Simulation summary

crystal; space group; case; method; remark; result; experimental value
Ge2SSe; -; sheet, +1% biaxial strain in its plane; WC; -; "hole mass (harmonic mean over directions) 0.201 m_e; energy relative to the unstrained cell 1.478 meV/atom; mean in-plane stress, positive in tension 0.657 N/m"; -
V2S5; I4/mmm; -; GGA-PBEsol; doubtful: it includes the strain energy of another functional's geometry; formation energy -0.4 eV/atom; -
InN; P63/mmc, no. 194; -; MACE-MPA-0 (machine-learned potential); -; volume 13 Å³/atom; InN (P63mc): volume = 15.39 Å³/atom (diffraction)
GaS; -; sheet, strained +1.2% along both in-plane axes; PET-OMat-S (machine-learned potential); without LO-TO splitting; highest zone-center phonon frequency 336 cm-1; -
AlIn3Sb2Bi2; Fmm2, no. 42; -1% uniaxial strain parallel to [010]; MACE-MPA-0 (machine-learned potential); -; "energy relative to the unstrained cell 0.183 meV/atom; uniaxial stress, positive in tension -0.185 GPa"; -
MoWNb2S8; Pmm2, no. 25; +3% biaxial strain parallel to (010); r²SCAN+rVV10; -; volume 19 Å³/atom; -
zinc-blende GaSb; F-43m; -; vdW-DF-C09; without LO-TO splitting; highest zone-center phonon frequency 227 cm-1; highest zone-centre phonon = 226 cm⁻¹ (by Raman scattering, on a bulk sample)
Ba2GdAg5Se6; C2/m; -; PBE+U; -; formation energy -1.2 eV/atom; -
MoSeTe; P-6m2, no. 187; -; r²SCAN+rVV10; doubtful; hole mass (harmonic mean over directions) 0.868 m_e; -
face-centered cubic Cd; -; -; GGA-PBE; -; "density of states within about 0.2 eV of the Fermi level 0.384 states/eV per atom; elastic constant C11 63.61 GPa; elastic constant C12 33.20 GPa; elastic constant C44 -3.05 GPa"; -
GaSc3Si; Pm-3m, no. 221; -; PBE+rVV10L; -; bulk modulus 61 GPa; -
AlLa3O6; Pm, no. 6; -; r²SCAN; -; volume 15 Å³/atom; -
Sn7Si; Cm, no. 8; -0.75% biaxial strain parallel to (001); GGA-PBEsol; -; "longest distance from Si to its first shell of neighbours 2.671 Å; strain normal to the (001) plane 0.612 %"; -
Ge2Bi2STe4; Cm, no. 8; -; PET-OMAD-S (machine-learned potential); without LO-TO splitting; highest zone-center phonon frequency 262 cm-1; -
SnVS4; Cmmm, no. 65; -; GGA-PBE; -; "density of states within about 0.2 eV of the Fermi level 0.361 states/eV per atom; spin polarisation near the Fermi level 68.97 %; largest spin moment on one atom 1.077 μB"; -
Ag2Li4BiSb; P4/nmm; -; LDA; -; density of states within about 0.4 eV of the Fermi level 0.170 states/eV per atom; -
ReGe2; I4/mmm; -; PET-MAD-S 1.6 (machine-learned potential); -; bulk modulus 142 GPa; -
Ti3HfSi2Ge2; Pm, no. 6; -; MACE-MPA-0 (machine-learned potential); -; volume 16 Å³/atom; -
CdK4P2; R-3m, no. 166; under uniaxial strain of +1.6% in the [11-20] direction, other dimensions fixed; GGA-PBEsol; doubtful; static dielectric constant 9; -
Al2GaScN4; Cm, no. 8; -; GGA-PBEsol; without LO-TO splitting; highest zone-center phonon frequency 706 cm-1; -
MnFe2Ni3; Pmma; -0.75% uniaxial strain along [001]; MEAM (force field); -; volume 12 Å³/atom; -
AlBN2; P-3m1, no. 164; P = 4.5 GPa; revPBE+D3(BJ); -; volume 10 Å³/atom; -
Sn2GaGd; I-42d, no. 122; -; PBE+U; -; largest spin moment on one atom 6.930 μB; -
MgKSb; P4/nmm, no. 129; -1.5% biaxial strain parallel to (001); LDA; -; "energy relative to the unstrained cell 2.544 meV/atom; mean in-plane stress, positive in tension -0.921 GPa"; -
Heusler InAu2Yb; -; +1.5% biaxial strain parallel to (111); CHGNet 0.3.0 (machine-learned potential); -; volume 22 Å³/atom; unstrained InAu2Yb (Fm-3m): volume = 20.18 Å³/atom (diffraction)
rutile SnO2; -; +2.4% biaxial strain parallel to (110); GGA-PBEsol; -; "lattice constant a 4.806 Å; lattice constant c 3.289 Å; density 6.592 g/cm³; mean distance to the nearest neighbour 2.082 Å; shortest distance from Sn to its first shell of neighbours 2.058 Å; longest distance from Sn to its first shell of neighbours 2.121 Å"; "unstrained SnO2 (P42/mnm): density = 6.99 g/cm³; unstrained SnO2 (rutile, P42/mnm): a = 4.738, c = 3.188 Å (299 K, X-ray diffraction)"
CsCl-type AgLi; Pm-3m, no. 221; -2% uniaxial strain parallel to [110]; vdW-DF-C09; -; "density of states within about 0.2 eV of the Fermi level 0.292 states/eV per atom; energy relative to the unstrained cell 1.188 meV/atom; uniaxial stress, positive in tension -1.031 GPa"; -
rhombohedral In2O3; -; -2% biaxial strain parallel to (0001); GGA-PBEsol; -; "lattice constant a 5.397 Å; lattice constant c 14.85 Å; density 7.387 g/cm³; mean distance to the nearest neighbour 2.111 Å; shortest distance from In to its first shell of neighbours 2.111 Å; longest distance from In to its first shell of neighbours 2.240 Å"; "unstrained In2O3 (corundum type, R-3c): a = 5.49, c = 14.52 Å; unstrained In2O3 (α, corundum, R-3c): density = 7.3115 g/cm³"
AlGaSe3; C2/m, no. 12; -1% biaxial strain parallel to (001); GGA-PBE; doubtful: the gap is so narrow that the bands may be inverted; mean electron effective mass 0.07 m_e; -
Cd3Al; P4/mmm; -; SCAN; -; density of states within about 0.2 eV of the Fermi level 0.310 states/eV per atom; -
NiPt4Mo2Si5; Pm, no. 6; -; r²SCAN; -; "lattice constant a 5.485 Å; lattice constant b 3.421 Å; lattice constant c 9.376 Å; density 11.06 g/cm³; mean distance to the nearest neighbour 2.424 Å; β of the conventional cell 91.66 °"; -
Ta6NbC7; R-3m; -1% biaxial strain in the (0001) plane; GGA-PBEsol; -; volume 11 Å³/atom; -